Relaxed structures from a DFT study of Cd on Zn's site in ZnS (F-43m)

They can include metastable forms and reference structures, such as a clean host or a free molecule. Learned potentials proposed many of the starting structures, and made any amorphous part.

A periodic cell (CdS27Zn26), relaxed in r2SCAN:
54
Lattice="-8.0852 0 8.0852 0 8.0852 8.0852 -8.0852 8.0852 0" pbc="T T T"
Zn -2.72 2.724 0.006
Zn -5.373 5.377 0.006
Zn -2.71 0.004 2.712
Zn -5.389 2.696 2.695
Zn -0.004 2.721 2.718
Zn -8.076 5.374 2.712
Zn -2.694 5.391 2.696
Zn -5.367 8.079 2.717
S -4.041 4.037 4.044
S -6.734 6.732 4.045
S -9.432 9.43 4.042
Zn -5.373 0.003 5.373
Zn -8.08 2.722 5.365
Zn -2.695 2.696 5.391
Zn -10.78 5.395 5.39
Zn -5.389 5.391 5.391
Zn -0.005 5.377 5.375
Zn -8.085 8.087 5.389
Zn -2.719 8.079 5.366
S -6.734 4.038 6.737
S -9.432 6.735 6.739
S -4.041 6.732 6.737
S -12.129 9.43 6.737
S -6.737 9.429 6.738
S -9.433 12.124 6.737
Cd -8.091 0.034 8.083
Zn -5.367 2.721 8.082
Zn -8.084 5.392 8.084
Zn -2.71 5.376 8.081
Zn -10.782 8.089 8.085
Zn -5.389 8.088 8.085
Zn -8.085 10.784 8.085
S -9.433 4.04 9.435
S -12.126 6.731 9.436
S -6.737 6.734 9.434
S -9.431 9.429 9.433
S -4.039 9.43 9.435
S -12.123 12.128 9.44
S -6.734 12.123 9.434
S -14.728 9.519 9.528
S -9.507 14.738 9.512
Zn -5.39 5.394 10.78
Zn -8.085 8.089 10.781
Zn -10.78 10.783 10.779
S -9.433 6.732 12.128
S -12.128 9.439 12.129
S -6.735 9.43 12.13
S -14.817 12.129 12.131
S -9.439 12.128 12.125
S -12.126 14.817 12.128
Zn -13.477 10.784 13.476
S -9.531 9.525 14.725
S -14.746 14.741 14.749
S -12.129 12.128 14.817

A periodic cell (CdS27Zn26, charge +2), relaxed in r2SCAN:
54
Lattice="-8.0852 0 8.0852 0 8.0852 8.0852 -8.0852 8.0852 0" pbc="T T T"
Zn -2.674 2.816 0.178
Zn -2.747 0.006 2.747
Zn -5.37 2.712 2.715
Zn -0.169 2.817 2.67
Zn -5.205 7.83 2.881
S -4.043 4.1 4.041
S -6.815 6.761 4.006
S -9.454 9.456 4.009
Zn -2.909 7.822 5.176
Zn -5.339 0.007 5.339
Zn -5.347 5.51 5.343
Zn -8.072 13.32 5.305
Zn -2.716 2.716 5.368
Zn -7.908 2.815 5.412
Zn -10.777 5.384 5.393
Zn -8.13 8.147 5.391
Zn -5.417 10.756 5.417
S -6.692 4.272 6.692
S -9.466 6.775 6.704
S -6.743 9.418 6.742
S -12.16 9.456 6.716
S -9.437 12.102 6.735
S -4.006 6.761 6.811
S -8.832 1.677 7.34
Zn -5.414 2.818 7.913
Zn -10.779 8.147 8.04
Zn -8.086 5.542 8.085
Zn -5.395 8.147 8.124
Zn -8.086 10.771 8.085
Zn -10.866 13.319 8.101
Zn -5.309 13.319 8.071
Cd -8.112 15.458 8.059
S -7.322 1.676 8.846
S -12.165 6.761 9.355
S -9.43 9.418 9.427
S -6.733 12.1 9.437
S -9.478 4.271 9.479
S -6.704 6.777 9.466
S -4.011 9.45 9.455
S -12.217 12.01 9.455
S -9.645 14.55 9.647
Zn -5.394 5.387 10.777
Zn -10.828 5.51 10.821
Zn -8.047 8.147 10.775
Zn -10.753 10.756 10.754
Zn -8.098 13.319 10.861
S -14.8 12.012 12.04
S -12.137 9.414 12.118
S -12.127 14.779 12.129
S -9.36 6.761 12.163
S -6.716 9.45 12.159
S -9.452 12.01 12.219
S -14.609 14.55 14.61
S -12.037 12.009 14.802

A periodic cell (CdS64Zn63), relaxed in r2SCAN:
128
Lattice="-10.7802 0 10.7802 0 10.7802 10.7802 -10.7802 10.7802 0" pbc="T T T"
Zn -2.73 2.732 0.001
Zn -5.391 5.391 0.002
Zn -2.725 0.001 2.725
Zn -5.392 2.697 2.695
Zn -0.001 2.731 2.728
Zn -8.085 5.391 2.695
Zn -2.697 5.394 2.697
Zn -10.781 8.059 2.723
Zn -5.39 8.085 2.696
S -4.043 4.04 4.043
S -6.737 6.735 4.043
S -9.431 9.431 4.042
S -12.129 12.129 4.043
Zn -5.39 0.005 5.39
Zn -8.085 2.697 5.388
Zn -2.696 2.697 5.392
Zn -10.778 5.391 5.389
Zn -5.39 5.39 5.39
Zn -0.003 5.391 5.39
Zn -13.476 8.086 5.392
Zn -8.084 8.085 5.391
Zn -2.696 8.085 5.389
Zn -10.78 10.782 5.389
Zn -5.39 10.779 5.39
Zn -8.084 13.478 5.394
S -6.737 4.04 6.738
S -9.431 6.736 6.736
S -4.042 6.735 6.738
S -12.126 9.432 6.738
S -6.736 9.43 6.736
S -14.823 12.127 6.737
S -9.433 12.125 6.738
S -12.128 14.822 6.738
Zn -8.055 0.001 8.055
Zn -10.78 2.732 8.05
Zn -5.388 2.697 8.085
Zn -13.477 5.397 8.083
Zn -8.084 5.393 8.083
Zn -2.695 5.39 8.085
Zn -16.168 8.086 8.085
Zn -10.78 8.085 8.084
Zn -5.391 8.085 8.084
Zn -13.476 10.781 8.084
Zn -8.084 10.78 8.084
Zn -2.728 10.782 8.052
Zn -10.781 13.476 8.085
Zn -5.395 13.478 8.083
Zn -8.086 16.17 8.085
S -9.43 4.043 9.43
S -12.127 6.736 9.434
S -6.736 6.736 9.432
S -14.822 9.433 9.434
S -9.432 9.431 9.433
S -4.043 9.43 9.431
S -17.518 12.129 9.431
S -12.128 12.126 9.433
S -6.737 12.125 9.433
S -14.822 14.822 9.432
S -9.434 14.821 9.434
S -12.128 17.519 9.432
Cd -10.783 0.017 10.778
Zn -8.052 2.731 10.78
Zn -10.78 5.391 10.78
Zn -5.389 5.391 10.777
Zn -18.837 8.059 10.779
Zn -13.476 8.085 10.781
Zn -8.084 8.085 10.779
Zn -2.724 8.059 10.781
Zn -16.172 10.782 10.78
Zn -10.78 10.781 10.78
Zn -5.389 10.782 10.78
Zn -13.476 13.476 10.78
Zn -8.085 13.476 10.78
Zn -10.78 16.173 10.78
S -12.13 4.044 12.13
S -14.824 6.736 12.129
S -9.433 6.736 12.127
S -17.518 9.43 12.13
S -12.127 9.431 12.128
S -6.737 9.432 12.126
S -14.822 12.125 12.127
S -9.432 12.126 12.128
S -4.043 12.129 12.13
S -17.5 14.84 12.136
S -12.126 14.821 12.127
S -6.737 14.823 12.129
S -14.838 17.502 12.134
S -9.431 17.519 12.129
S -20.115 12.227 12.226
S -12.219 20.123 12.219
Zn -8.083 5.397 13.477
Zn -10.781 8.085 13.476
Zn -5.393 8.086 13.475
Zn -18.834 10.783 13.507
Zn -13.476 10.78 13.476
Zn -8.085 10.781 13.476
Zn -16.166 13.477 13.476
Zn -10.78 13.476 13.476
Zn -13.475 16.17 13.475
S -12.129 6.736 14.825
S -14.824 9.43 14.824
S -9.434 9.432 14.823
S -17.501 12.135 14.84
S -12.127 12.125 14.823
S -6.737 12.127 14.823
S -20.204 14.84 14.84
S -14.822 14.824 14.821
S -9.431 14.822 14.823
S -17.517 17.519 14.824
S -12.134 17.502 14.838
S -14.839 20.206 14.839
Zn -8.085 8.086 16.168
Zn -10.78 10.782 16.171
Zn -13.477 13.478 16.165
Zn -16.171 16.172 16.17
S -12.129 9.43 17.517
S -14.84 12.136 17.501
S -9.431 12.129 17.518
S -17.519 14.824 17.519
S -12.137 14.84 17.5
S -20.207 17.502 17.502
S -14.824 17.519 17.517
S -17.501 20.206 17.501
Zn -10.779 8.059 18.836
S -12.228 12.229 20.112
S -20.122 20.123 20.122
S -14.84 14.84 20.204
S -17.502 17.502 20.207

A periodic cell (CdS27Zn26), relaxed in HSE06:
54
Lattice="-8.0852 0 8.0852 0 8.0852 8.0852 -8.0852 8.0852 0" pbc="T T T"
Zn -2.72 2.724 0.006
Zn -5.373 5.377 0.006
Zn -2.71 0.004 2.712
Zn -5.389 2.696 2.695
Zn -0.004 2.721 2.718
Zn -8.076 5.374 2.712
Zn -2.694 5.391 2.696
Zn -5.367 8.079 2.717
S -4.041 4.037 4.044
S -6.734 6.732 4.045
S -9.432 9.43 4.042
Zn -5.373 0.003 5.373
Zn -8.08 2.722 5.365
Zn -2.695 2.696 5.391
Zn -10.78 5.395 5.39
Zn -5.389 5.391 5.391
Zn -0.005 5.377 5.375
Zn -8.085 8.087 5.389
Zn -2.719 8.079 5.366
S -6.734 4.038 6.737
S -9.432 6.735 6.739
S -4.041 6.732 6.737
S -12.129 9.43 6.737
S -6.737 9.429 6.738
S -9.433 12.124 6.737
Cd -8.091 0.034 8.083
Zn -5.367 2.721 8.082
Zn -8.084 5.392 8.084
Zn -2.71 5.376 8.081
Zn -10.782 8.089 8.085
Zn -5.389 8.088 8.085
Zn -8.085 10.784 8.085
S -9.433 4.04 9.435
S -12.126 6.731 9.436
S -6.737 6.734 9.434
S -9.431 9.429 9.433
S -4.039 9.43 9.435
S -12.123 12.128 9.44
S -6.734 12.123 9.434
S -14.728 9.519 9.528
S -9.507 14.738 9.512
Zn -5.39 5.394 10.78
Zn -8.085 8.089 10.781
Zn -10.78 10.783 10.779
S -9.433 6.732 12.128
S -12.128 9.439 12.129
S -6.735 9.43 12.13
S -14.817 12.129 12.131
S -9.439 12.128 12.125
S -12.126 14.817 12.128
Zn -13.477 10.784 13.476
S -9.531 9.525 14.725
S -14.746 14.741 14.749
S -12.129 12.128 14.817

A periodic cell (CdS27Zn26, charge +2), relaxed in HSE06:
54
Lattice="-8.0852 0 8.0852 0 8.0852 8.0852 -8.0852 8.0852 0" pbc="T T T"
Zn -2.671 2.806 0.172
Zn -2.746 0.005 2.746
Zn -5.367 2.716 2.719
Zn -0.17 2.809 2.669
Zn -5.209 7.833 2.877
S -4.043 4.114 4.041
S -6.818 6.763 4.013
S -9.458 9.457 4.012
Zn -2.898 7.829 5.187
Zn -5.34 0.006 5.339
Zn -8.074 13.323 5.301
Zn -2.72 2.72 5.364
Zn -7.914 2.806 5.415
Zn -10.771 5.382 5.399
Zn -5.358 5.508 5.355
Zn -8.127 8.152 5.39
Zn -5.42 10.755 5.417
S -6.705 4.261 6.703
S -9.464 6.784 6.706
S -6.746 9.421 6.744
S -12.158 9.456 6.712
S -9.439 12.106 6.732
S -4.013 6.764 6.815
S -8.827 1.656 7.346
Zn -5.415 2.809 7.913
Zn -10.78 8.152 8.042
Zn -8.086 5.547 8.084
Zn -5.394 8.151 8.124
Zn -8.087 10.774 8.083
Zn -10.87 13.323 8.098
Zn -5.305 13.32 8.071
Cd -8.102 15.45 8.069
S -7.331 1.664 8.837
S -12.158 6.763 9.351
S -9.427 9.422 9.425
S -6.732 12.101 9.438
S -9.467 4.261 9.465
S -6.706 6.783 9.465
S -4.012 9.452 9.458
S -12.214 12.012 9.453
S -9.638 14.556 9.641
Zn -5.4 5.384 10.771
Zn -10.817 5.508 10.811
Zn -8.047 8.15 10.776
Zn -10.752 10.755 10.752
Zn -8.097 13.32 10.866
S -14.803 12.013 12.041
S -12.136 9.416 12.12
S -12.127 14.77 12.129
S -9.357 6.763 12.156
S -6.713 9.452 12.158
S -9.453 12.01 12.216
S -14.616 14.556 14.616
S -12.04 12.009 14.803

A periodic cell (CdS27Zn26, charge +2), relaxed in DD-RSH-CAM with forces of up to 0.11 eV/Å left:
54
Lattice="-8.0852 0 8.0852 0 8.0852 8.0852 -8.0852 8.0852 0" pbc="T T T"
Zn -2.664 2.797 0.172
Zn -2.745 0.005 2.746
Zn -5.366 2.721 2.72
Zn -0.171 2.8 2.662
Zn -5.236 7.868 2.85
S -4.044 4.125 4.041
S -6.823 6.773 4.007
S -9.461 9.46 4.013
Zn -2.871 7.866 5.214
Zn -5.34 0.005 5.34
Zn -8.072 13.316 5.29
Zn -2.721 2.726 5.364
Zn -7.914 2.797 5.422
Zn -10.772 5.381 5.399
Zn -5.358 5.523 5.355
Zn -8.129 8.152 5.39
Zn -5.419 10.754 5.417
S -6.707 4.265 6.704
S -9.466 6.785 6.704
S -6.746 9.422 6.744
S -12.158 9.46 6.709
S -9.438 12.112 6.734
S -4.008 6.775 6.819
S -8.822 1.628 7.35
Zn -5.422 2.801 7.912
Zn -10.78 8.152 8.041
Zn -8.086 5.548 8.084
Zn -5.394 8.151 8.126
Zn -8.087 10.774 8.083
Zn -10.88 13.317 8.1
Zn -5.294 13.314 8.07
Cd -8.1 15.415 8.071
S -7.337 1.635 8.83
S -12.164 6.774 9.347
S -9.426 9.422 9.424
S -6.733 12.107 9.436
S -9.466 4.265 9.464
S -6.704 6.784 9.466
S -4.013 9.455 9.46
S -12.222 12.003 9.456
S -9.646 14.545 9.649
Zn -5.399 5.382 10.772
Zn -10.817 5.523 10.811
Zn -8.045 8.15 10.776
Zn -10.753 10.754 10.752
Zn -8.098 13.313 10.877
S -14.8 12.004 12.033
S -12.137 9.421 12.119
S -12.127 14.769 12.129
S -9.352 6.774 12.162
S -6.711 9.456 12.157
S -9.456 12.002 12.223
S -14.608 14.545 14.608
S -12.032 12.001 14.799

A periodic cell (CdS27Zn26), relaxed in DD-RSH-CAM with forces of up to 0.18 eV/Å left:
54
Lattice="-8.0852 0 8.0852 0 8.0852 8.0852 -8.0852 8.0852 0" pbc="T T T"
Zn -2.718 2.719 0.004
Zn -5.378 5.38 0.008
Zn -2.71 0.004 2.711
Zn -5.388 2.694 2.696
Zn -0.004 2.718 2.717
Zn -8.076 5.378 2.708
Zn -5.372 8.077 2.715
S -4.04 4.039 4.043
S -6.737 6.732 4.047
S -9.432 9.429 4.043
Zn -5.376 0.006 5.376
Zn -8.079 2.718 5.369
Zn -2.695 2.695 5.391
Zn -10.779 5.394 5.39
Zn -5.389 5.39 5.392
Zn -0.006 5.378 5.377
Zn -8.085 8.088 5.391
Zn -2.717 8.079 5.37
Zn -5.391 10.782 5.391
S -6.738 4.04 6.74
S -9.431 6.735 6.738
S -4.043 6.733 6.74
S -12.126 9.429 6.739
S -6.737 9.43 6.739
S -9.433 12.123 6.738
Cd -8.088 0.031 8.082
Zn -5.37 2.717 8.08
Zn -8.086 5.394 8.086
Zn -2.707 5.378 8.081
Zn -10.778 8.088 8.085
Zn -5.389 8.088 8.085
Zn -8.085 10.782 8.085
S -9.431 4.038 9.433
S -12.124 6.735 9.434
S -6.736 6.736 9.432
S -9.432 9.43 9.434
S -4.04 9.429 9.434
S -12.125 12.128 9.437
S -6.735 12.121 9.435
S -14.744 9.505 9.513
S -9.492 14.757 9.496
Zn -10.778 5.391 10.779
Zn -5.39 5.395 10.78
Zn -8.085 8.087 10.779
Zn -10.778 10.784 10.779
S -9.432 6.735 12.127
S -12.128 9.437 12.126
S -6.737 9.429 12.128
S -14.816 12.13 12.132
S -9.434 12.13 12.125
S -12.128 14.818 12.13
S -9.513 9.508 14.742
S -12.132 12.132 14.818
S -14.76 14.756 14.761
